Formula; Symmetry; Case; Functional; Calculated electronic band gap [eV]; measured
Y2GaH2; P-3m1; -; DFT (r2SCAN); 0.00; -
orthorhombic Rb₂BeS₂; Ibam; -; hybrid DFT (HSE06); 4.06; -
orthorhombic PbCu₂SiS₄; Pmn2₁; non-spin-polarized; r2SCAN+rVV10; 1.54; PbCu2SiS4 (α, trigonal): band gap 1.69 eV
orthorhombic GeAsSe; Pnna; -; hybrid DFT (HSE06); 2.30; -
half-Heusler VRuSb; -; -; hybrid DFT (HSE06); 1.17; -
orthorhombic PbVO₃Cl; Pca2₁; -; hybrid DFT (HSE06); 2.73; PbVO3Cl (Pnma): band gap 2.25 eV (powder, diffuse reflectance)
rhombohedral LuOF; R-3m; -; hybrid DFT (HSE06); 6.88; -
orthorhombic ThSnF₈; Pmm2; -; hybrid DFT (HSE06); 5.45; -
hexagonal CaZnSi; P-6m2; -; DFT (r2SCAN); 0.00; -
orthorhombic Sr₃WN₄; Pbca; -; hybrid DFT (HSE06); 3.44; -
tetragonal Na₂Lu₆Pd₅Ag₂; I4/mmm; -; r2SCAN+rVV10; 0.00; -
CaF2-type CoSi₂; -; -; DFT-PBE; 0.00; -
triclinic Ba₅Al₉H; P1; non-spin-polarized; DFT (r2SCAN); 0.00; -
tetragonal CaIn₂Se₄; I-4; -; HSE06+D3; 2.34; -
Pt2NiAl; I4/mmm; -; DFT (r2SCAN); 0.00; -
tetragonal Sc₂PoO₂; I4/mmm; -; hybrid DFT (HSE06); 0.14; -
K2Zn3O4; C2/c; -; DFT (r2SCAN); 1.99; -
tetragonal ScIrAs; P4/nmm; -; r2SCAN+rVV10; 0.00; -
orthorhombic BeCN₂; Cmc2₁; -; hybrid DFT (HSE06); 1.91; -
tetragonal Zn₄In₃Al₅Se₁₆; P-4; -; hybrid DFT (HSE06); 2.63; -
W2O3Se5; Cc; -; hybrid DFT (HSE06); 2.08; -
orthorhombic Ba₅Pd₄As₄; Immm; -; DFT (r2SCAN); 0.00; -
cubic La₂Mg₃Ag; P4₃32; -; DFT (r2SCAN); 0.00; -
rhombohedral AuBO₃; R-3; -; hybrid DFT (HSE06); 2.20; -